DFT results

crystal  symmetry  case  functional  K0 [GPa]  experimental value
orthorhombic CaVO3  Pnma  -  r²SCAN+U  185  -
tetragonal Heusler Rh2FeSb  -  -  r2SCAN  197  -
Zr3N  No. 204  -  r2SCAN  126  -
B-Ta2O5  No. 15  no spin  r²SCAN+rVV10  142  -
LiBa3RuO6  No. 167  -  r2SCAN  94  -
α-RhBi2  -  -  r²SCAN+rVV10  98  -
inverse spinel CoFe2O4  No. 74  -  r²SCAN+U  193  CoFe2O4 (Fd-3m): bulk modulus = 185.7 GPa (single crystal, from measured single-crystal elastic constants)
TiFeAl  No. 63  -  r2SCAN  129  -